Computed values

Crystal; Symmetry; Case; experiment; Theory; Result
GeO2; Pccn; -; GeO2 (P42/mnm): volume 9.23 Å³/atom (diffraction); GGA-PBEsol; average volume per atom 16.4 Å³/atom
potassium lithium vanadium sulfide (K2LiVS4); Fddd; -1% biaxial strain in the (001) plane; -; PBEsol+U; reciprocal of the direction-averaged inverse hole effective mass 1.797 mₑ
In3Al4P3As4; R3m; +0.8% uniaxial strain along [0001]; -; PET-OMat-S (machine-learned potential); "E_strain 0.569 meV per atom; applied uniaxial stress (σ > 0 for tension) 0.908 GPa"
strontium mercury fluoride (SrHgF3); R3c; -; -; GGA-PBE; E_form -2.71 eV/atom